DFT results

At the DFT-LDA level, SnHg3Se3Te (#6) (remark: doubtful: it includes the strain energy of another functional's geometry) shows a formation energy per atom of -0.10 eV atom⁻¹.
According to DFT (PBE), Fe2CoNi (#10) has a formation energy per atom of 0.01 eV atom⁻¹.
At the DFT (PBE) level, Sr3FeTeO7 (#107) shows a formation energy per atom of -2.02 eV atom⁻¹.
According to WC, Hf2NbCN2 (#71) (remark: doubtful: it includes the strain energy of another functional's geometry) has a formation energy per atom of -1.62 eV atom⁻¹.
According to DFT (PBE), WMo (#65) has a formation energy per atom of 0.00 eV atom⁻¹.
At the DFT (r2SCAN) level, PbSi (#186) (remark: doubtful: it includes the strain energy of another functional's geometry) shows a formation energy per atom of 0.43 eV atom⁻¹.
According to DFT-LDA, CoNiB (#69) (remark: doubtful: it includes the strain energy of another functional's geometry) has a formation energy per atom of -0.31 eV atom⁻¹.
According to DFT-LDA, Cd3SO6 (#11) has a formation energy per atom of -1.34 eV atom⁻¹.
According to vdW-DF-C09, LuKTe2 (#140) (remark: doubtful: it includes the strain energy of another functional's geometry) has a formation energy per atom of -1.19 eV atom⁻¹.
Measurements on BaTiO3 (P4mm) find a formation enthalpy of -1660 kJ/mol (298 K, Barin's thermochemical tables). At the DFT (PBEsol) level, cubic perovskite BaTiO3 shows a formation energy per atom of -3.18 eV atom⁻¹.
According to MACE-MPA-0 (machine-learned potential), Sn2InTaO6 (#123) has a formation energy per atom of -1.83 eV atom⁻¹.
At the DFT (PBEsol) level, RuNi3Si8 (P4/mmm) shows a formation energy per atom of -0.46 eV atom⁻¹.
According to DFT (PBEsol), Sc7InN8 (R-3m) (remark: doubtful: it includes the strain energy of another functional's geometry) has a formation energy per atom of -2.07 eV atom⁻¹.
At the PET-MAD-S 1.6 (machine-learned potential) level, Mg10Al3Tl (#8) shows a formation energy per atom of -0.01 eV atom⁻¹.
At the DFT (PBE) level, TiHfC2 (#123) shows a formation energy per atom of -0.89 eV atom⁻¹.
According to DFT (PBE), Ni7Si4 (#187) has a formation energy per atom of -0.47 eV atom⁻¹.
At the DFT (r2SCAN) level, In5TlBi6 (P-4m2) (remark: doubtful: it includes the strain energy of another functional's geometry) shows a formation energy per atom of 0.02 eV atom⁻¹.
According to PBE+U, Mg3Mn2O7 (#36) has a formation energy per atom of -2.44 eV atom⁻¹.
According to r2SCAN+rVV10, YPdSn (#216) has a formation energy per atom of -0.94 eV atom⁻¹.
At the DFT (PBE) level, BiTiO3 (#160) (remark: doubtful: it includes the strain energy of another functional's geometry) shows a formation energy per atom of -1.99 eV atom⁻¹.
According to DFT-LDA, Nb2Mo2S3Se5 (#156) (remark: doubtful: it includes the strain energy of another functional's geometry) has a formation energy per atom of -0.92 eV atom⁻¹.
At the DFT (PBEsol) level, Hf4AuCuAl6 (C2/m) shows a formation energy per atom of -0.51 eV atom⁻¹.
At the DFT (PBEsol) level, ScAlPAs (#9) shows a formation energy per atom of -0.63 eV atom⁻¹.
According to PET-OMAD-S (machine-learned potential), B4N3Sb (#25) has a formation energy per atom of -0.17 eV atom⁻¹.
According to DFT (PBEsol), TaTi7Si8 (Pmmm) has a formation energy per atom of -0.57 eV atom⁻¹.
According to DFT (PBEsol), HfMoS3 (#11) has a formation energy per atom of -1.24 eV atom⁻¹.
According to r2SCAN+rVV10, TaPtTe4 (#10) (remark: doubtful: it includes the strain energy of another functional's geometry) has a formation energy per atom of -0.27 eV atom⁻¹.
At the AM05 level, PbGePBi (#160) (remark: doubtful: it includes the strain energy of another functional's geometry) shows a formation energy per atom of 0.36 eV atom⁻¹.
At the MACE-MPA-0 (machine-learned potential) level, Hf4S7Se (#160) shows a formation energy per atom of -1.54 eV atom⁻¹.
According to PET-OMat-S (machine-learned potential), SnGeGaSb3Te8 (Pm) has a formation energy per atom of -0.06 eV atom⁻¹.
According to PET-MAD-S 1.6 (machine-learned potential), Ag3AuCu2Sn2 (Pm) has a formation energy per atom of 0.07 eV atom⁻¹.
At the MACE-MPA-0 (machine-learned potential) level, CuSn3O4 (#123) shows a formation energy per atom of -0.92 eV atom⁻¹.